Calculated properties

When Al2Cu (I4/mcm) is measured, the volume is 14.96 Å³/atom (diffraction). Within r2SCAN+D4, Al2Cu (P2_1/m, no. 11) is found to have a volume of 14.0 Å³/atom.
Within rev-vdW-DF2, a Br_i^{×} center in NiTcBr6 (P-31m, no. 162) (24 atoms per supercell) is found to have a net spin moment of the cell of 2 μB.